First-principles data

compound, space group, system, theory, remark, result, experiment
AuCuSn2 (001) surface, "Pnnm, no. 58", thickness t = 8.7 Å, GGA-PBEsol, doubtful: it includes the strain energy of another functional's geometry, surface energy γ 0.88 J m-2, -
GaN, -, "(10-10) slab, thickness of about 11 Å, with substitution of the outermost Ga by In", GGA-PBEsol, -, E_vac − E_CBM 4.47 eV, -
SnGe3, P63mc, "neutral Ge vacancy (next to 3 Ge and 1 Sn), 32-atom cell", r²SCAN, "doubtful: the moment doesn't fit the electron count, so bands are partly filled on this k-mesh", net spin magnetisation per cell 0.613 μ_B; largest on-site spin moment 0.050 μ_B, -
ZrTiNbN3, Imm2, "(010) surface, 6.6 Å film", MACE-MPA-0 (machine-learned potential), -, surface energy γ 1.28 J m-2, -
HfZr2NbTi4Si8, "Pmm2, no. 25", -, r²SCAN, doubtful: it includes the strain energy of another functional's geometry, formation energy per atom -0.48 eV atom⁻¹, -
Zr2CN (110) surface, "P4/mmm, no. 123", thickness t = 4.7 Å, GGA-PBE, -, calculated band-gap energy 0.00 eV, -
W2SSe3, P-1, "neutral S vacancy, 24-atom cell", PBE+D3(BJ), -, calculated widest DOS gap near the Fermi level E_F 0.564 eV; calculated energy gap between occupied and unoccupied states 0.564 eV, -
RuCoNiGe6 (110) surface, "Imm2, no. 44", thickness t = 6.6 Å, rev-vdW-DF2, -, electron work function 4.51 eV, -
CdZnSSe, R3m, "neutral Cd vacancy, 28-atom cell", GGA-PBE, "doubtful: the moment doesn't fit the electron count, so bands are partly filled on this k-mesh", calculated widest DOS gap near the Fermi level E_F 1.543 eV; calculated energy gap between occupied and unoccupied states 0.000 eV, "Cd0.5Zn0.5S0.5Se0.5 (wurtzite, P63mc): band gap 2.43 eV (film, 300 K, optical transmission)"
face-centered cubic Pd (111) surface, -, thickness t = 15.9 Å, GGA-PBEsol, doubtful: it includes the strain energy of another functional's geometry, surface energy γ 1.66 J m-2, "Pd (fcc, Fm-3m): mean surface energy 2.1 J/m²"
Ba2Bi3 (010) surface, "Immm, no. 71", thickness t = 7.8 Å, revPBE+D3(BJ), -, DOS within ~0.2 eV of E_F 0.967 states/eV per atom, -
SiC, "I4/mmm, no. 139", "N dopant on a C site, +2% biaxial strain in the (001) plane, 1/16 doping", PBE+D3(BJ), -, substitutional energy -2.02 eV, -
Ba2PbTiO6, P4mm, "neutral Ti vacancy, 40-atom cell", HSE, doubtful, calculated widest DOS gap near the Fermi level E_F 0.853 eV, -
Ta2WMoN4 (010) surface, "Cm, no. 8", thickness t = 6.1 Å, GGA-PBEsol, -, mean nearest-neighbor separation 1.953 Å; geometric slab thickness excluding atomic radii 5.218 Å; shortest interatomic distance 1.900 Å, -
TiSiN2O, Cc, "(010) surface, 11.6 Å film", HSEsol, -, calculated band-gap energy 3.12 eV, -
TiReSi, P-62m, "neutral Ti vacancy, 27-atom cell", WC, -, DOS within ~0.4 eV of E_F 0.508 states/eV per atom, -
HfTaNbC3 (010) surface, "Imm2, no. 44", thickness t = 9.0 Å, GGA-PBEsol, -, electron work function 3.53 eV, -
MgZnSe2, -, "(11-20) slab, thickness: approx. 10 Å", GGA-PBE, -, ionisation energy 5.92 eV, -
rutile (TiO2), -, -, SevenNet-0+D3(BJ) (machine-learned potential), -, volume per atom 10.5 Å³ per atom, volume 10.41 Å³/atom (diffraction)
AlGa3SbAs3, "R3m, no. 160", -, GGA-PBE, -, formation energy per atom -0.31 eV atom⁻¹, -
TiSiO4, P2, -, PBE+U, -, volume per atom 16.7 Å³ per atom, -
Cd4TeS3, P-43m, -, DFT-LDA, -, volume per atom 26.1 Å³ per atom, -
wurtzite InSb (11-20) surface, "P63mc, no. 186", thickness t = 6.9 Å, GGA-PBEsol, -, E_vac − E_CBM 4.29 eV, InSb (phase not stated): electron affinity 4.59 eV (77 K)
Al2AsSb, "P3m1, no. 156", -, GGA-PBE, -, a-axis lattice constant 4.219 Å; lattice parameter c 6.955 Å, -